Simulation summary

Compound & Symmetry & System & Theory & Remark & Result & experiment \\
\hline
MgCd2STe2 & Cm & V substituting for Cd (site 3 of 4), 1 in 12 & HSE06+SOC & - & calculated maximum gap around the Fermi energy 1.222 eV; calculated HOMO-LUMO energy gap ΔE$_{HL}$ 1.222 eV; total spin moment m$_{s}$ of the cell 3.001 μB; maximum local spin moment 2.629 μB; largest orbital moment magnitude on any atom 0.015 μB & - \\
SrMnCr2O8 & P-3 & Mo substituting for Cr, 1 in 6 & DFT-HSE06 & not the ground state & calculated maximum gap around the Fermi energy 2.372 eV; calculated HOMO-LUMO energy gap ΔE$_{HL}$ 2.372 eV; total spin moment m$_{s}$ of the cell 15 μB; maximum local spin moment 4.230 μB & - \\
MnGa2S3Te & P1 & - & r²SCAN+rVV10 & - & calculated maximum gap around the Fermi energy 1.604 eV; calculated HOMO-LUMO energy gap ΔE$_{HL}$ 1.604 eV & - \\
Tl$_{2}$GeS$_{3}$ & P$\bar{1}$ & substitutional Nb on the Ge site (Nb$_\text{Ge}$), sublattice concentration 1/6 & DD-r²SCANH & - & calculated maximum gap around the Fermi energy 1.756 eV; calculated HOMO-LUMO energy gap ΔE$_{HL}$ 1.756 eV; total spin moment m$_{s}$ of the cell 1 μB; maximum local spin moment 0.531 μB & undoped Tl2GeS3 (P-1): band gap = 2.3 eV \\
Th$_{2}$NAsO & P3m1 & - & MS-B86bl & - & calculated maximum gap around the Fermi energy 1.049 eV; calculated HOMO-LUMO energy gap ΔE$_{HL}$ 1.049 eV & - \\
Mg$_{3}$Cd$_{4}$S$_{6}$Se & Cm & substitutional Bi on the S site (Bi$_\text{S}$) (site 2 of 6), sublattice concentration 1/12 & r²SCANh & - & calculated maximum gap around the Fermi energy 1.092 eV; calculated HOMO-LUMO energy gap ΔE$_{HL}$ 1.092 eV; total spin moment m$_{s}$ of the cell 1 μB; maximum local spin moment 0.344 μB & - \\
GeBiTe3 & P-31m & - & vdW-DF-cx & - & calculated maximum gap around the Fermi energy 0.415 eV; calculated HOMO-LUMO energy gap ΔE$_{HL}$ 0.415 eV & - \\
KBa$_{2}$TlI$_{6}$ & R3 & substitutional Na on the Ba site (Na$_\text{Ba}$) (site 1 of 2), sublattice concentration 1/8 & DFT (LDA) & doubtful: the moment doesn't fit the electron count, so bands are partly filled on this k-mesh & calculated maximum gap around the Fermi energy 3.464 eV; calculated HOMO-LUMO energy gap ΔE$_{HL}$ 0.072 eV & - \\
Sr$_{5}$Bi$_{2}$O$_{2}$ & P4/mmm & substitutional Na on the Sr site (Na$_\text{Sr}$) (14-fold site), sublattice concentration 1/20 & PBEsol+D3 & - & calculated maximum gap around the Fermi energy 0.648 eV; calculated HOMO-LUMO energy gap ΔE$_{HL}$ 0.000 eV & - \\
SrBi$_{2}$Al$_{2}$O$_{7}$ & R32 & - & DFT (LDA) & - & calculated maximum gap around the Fermi energy 3.318 eV; calculated HOMO-LUMO energy gap ΔE$_{HL}$ 3.318 eV & - \\
ordered InSe$_{0.75}$S$_{0.25}$ & - & substitutional Ga on the In site (Ga$_\text{In}$) (site 1 of 4) in a sheet, dopant: Ga, 12.5% & PBEsol+D3(BJ) & - & calculated maximum gap around the Fermi energy 1.465 eV; calculated HOMO-LUMO energy gap ΔE$_{HL}$ 1.465 eV & - \\
Na$_{3}$AlF$_{6}$ & P2$_{1}$/c & substitutional Ga on the Al site (Ga$_\text{Al}$), sublattice concentration 1/4 & PBE0 & - & calculated maximum gap around the Fermi energy 9.665 eV; calculated HOMO-LUMO energy gap ΔE$_{HL}$ 9.665 eV & - \\
Li2InGaSe4 & I-4 & Pb substituting for Ga, 1 in 5 & DFT-HSE06 & - & calculated maximum gap around the Fermi energy 1.098 eV; calculated HOMO-LUMO energy gap ΔE$_{HL}$ 0.739 eV; total spin moment m$_{s}$ of the cell 1 μB; maximum local spin moment 0.148 μB & - \\
BeZn$_{3}$Se$_{4}$ & P$\bar{4}$3m & substitutional Sb on the Se site (Sb$_\text{Se}$), sublattice concentration 1/16 & LMBJ & - & calculated maximum gap around the Fermi energy 2.546 eV; calculated HOMO-LUMO energy gap ΔE$_{HL}$ 0.000 eV & - \\
Mg2C3 & Pnnm & - & DFT (LDA) & - & calculated maximum gap around the Fermi energy 1.611 eV; calculated HOMO-LUMO energy gap ΔE$_{HL}$ 1.611 eV & - \\
Ga$_{2}$Se$_{5}$ & I4/m & substitutional Sn on the Ga site (Sn$_\text{Ga}$), sublattice concentration 1/8 & OFR2 & doubtful: the moment doesn't fit the electron count, so bands are partly filled on this k-mesh & calculated maximum gap around the Fermi energy 0.946 eV; calculated HOMO-LUMO energy gap ΔE$_{HL}$ 0.000 eV & - \\
Ga$_{5}$AlN$_{3}$P$_{3}$ & Cm & neutral Ga vacancy (V$_\text{Ga}$) (next to 1 N), 36-atom host supercell & DFT-HSE06 & - & calculated maximum gap around the Fermi energy 0.641 eV; calculated HOMO-LUMO energy gap ΔE$_{HL}$ 0.000 eV & - \\
CrVO4-type AlPO$_{4}$ & - & substitutional Ge on the P site (Ge$_\text{P}$), sublattice concentration 1/8 & r²SCAN+D3(BJ)-ATM & - & calculated maximum gap around the Fermi energy 5.468 eV; calculated HOMO-LUMO energy gap ΔE$_{HL}$ 0.000 eV & undoped AlPO4 (phase not stated): optical gap = 8.1 eV \\
Cd3HgZn3Te7 & Cm & Mn substituting for Zn (site 2 of 3), 1 in 9 & DFT-HSE06 & - & calculated maximum gap around the Fermi energy 1.413 eV; calculated HOMO-LUMO energy gap ΔE$_{HL}$ 1.413 eV; total spin moment m$_{s}$ of the cell 5 μB; maximum local spin moment 4.596 μB & - \\
ordered In$_{0.75}$Ga$_{0.25}$Se$_{0.5}$S$_{0.5}$ & P3m1 & substitutional Sn on the In site (Sn$_\text{In}$) (site 4 of 6), sublattice concentration 1/18 & SCAN+rVV10 & doubtful: the moment doesn't fit the electron count, so bands are partly filled on this k-mesh & calculated maximum gap around the Fermi energy 0.572 eV; calculated HOMO-LUMO energy gap ΔE$_{HL}$ 0.000 eV & - \\
Rb$_{3}$NbSe$_{3}$Te & R3m & - & DD-RSH-CAM & - & calculated maximum gap around the Fermi energy 3.404 eV; calculated HOMO-LUMO energy gap ΔE$_{HL}$ 3.404 eV & - \\
HgZn$_{2}$S$_{2}$Se & P3m1 & substitutional Tl on the Hg site (Tl$_\text{Hg}$), sublattice concentration 1/4 & RS-DDH & - & calculated maximum gap around the Fermi energy 0.506 eV; calculated HOMO-LUMO energy gap ΔE$_{HL}$ 0.000 eV & - \\
KAgZrF$_{6}$ & P312 & substitutional Br on the F site (Br$_\text{F}$), dopant: Br, 5.56% & PBEsol0 & - & calculated maximum gap around the Fermi energy 5.559 eV; calculated HOMO-LUMO energy gap ΔE$_{HL}$ 5.559 eV & - \\
Ba$_{3}$CaRu$_{2}$O$_{9}$ & P6$_{3}$/mmc & substitutional Te on the Ru site (Te$_\text{Ru}$), sublattice concentration 1/4 & DFT-HSE06 & not the ground state; doubtful & calculated maximum gap around the Fermi energy 1.276 eV & - \\
ordered Hf$_{0.5}$Ti$_{1.5}$SiC$_{3}$ & P3m1 & - & HSE12s & - & calculated maximum gap around the Fermi energy 1.548 eV; calculated HOMO-LUMO energy gap ΔE$_{HL}$ 1.548 eV & - \\
AgAlS$_{2}$ & P3m1 & - & HSE12 & - & calculated maximum gap around the Fermi energy 3.208 eV; calculated HOMO-LUMO energy gap ΔE$_{HL}$ 3.208 eV & AgAlS2 (I-42d): band gap = 3.13 eV (single crystal, room-temperature gap) \\
NaFeSO$_{4}$F & P$\bar{1}$ & substitutional N on the O site (N$_\text{O}$) (site 4 of 4), sublattice concentration 1/16 & HISS & doubtful: the result may owe much to the strain of another method's geometry & calculated maximum gap around the Fermi energy 2.229 eV; calculated HOMO-LUMO energy gap ΔE$_{HL}$ 2.229 eV & - \\
P$_{4}$N$_{6}$O & Pnnm & substitutional Se on the N site (Se$_\text{N}$) (3-fold site), sublattice concentration 1/24 & PBE0 & - & calculated maximum gap around the Fermi energy 2.475 eV; calculated HOMO-LUMO energy gap ΔE$_{HL}$ 1.660 eV; total spin moment m$_{s}$ of the cell 1 μB; maximum local spin moment 0.166 μB & - \\
3R-AgInO$_{2}$ & - & substitutional Se on the In site (Se$_\text{In}$), sublattice concentration 1/7 & DFT-HSE06 & - & calculated maximum gap around the Fermi energy 1.802 eV; calculated HOMO-LUMO energy gap ΔE$_{HL}$ 0.000 eV & undoped AgInO2 (R-3m): band gap = 2.0 eV \\
BaAu$_{2}$SiSe$_{4}$ & I222 & substitutional Sn on the Si site (Sn$_\text{Si}$), sublattice concentration 1/4 & DFT-HSE06 & - & calculated maximum gap around the Fermi energy 1.580 eV; calculated HOMO-LUMO energy gap ΔE$_{HL}$ 1.580 eV & - \\
fergusonite YNbO4 & C2/c & Ga substituting for Nb, 1 in 4 & DFT-PBEsol & - & calculated maximum gap around the Fermi energy 3.500 eV; calculated HOMO-LUMO energy gap ΔE$_{HL}$ 0.000 eV & undoped YNbO4 (monoclinic fergusonite, C2/c): band gap = 4.55 eV (powder, UV-vis diffuse reflectance) \\
CaTeO4 & I41/a & - & HSE06@PBE & - & calculated maximum gap around the Fermi energy 4.085 eV; calculated HOMO-LUMO energy gap ΔE$_{HL}$ 4.085 eV & - \\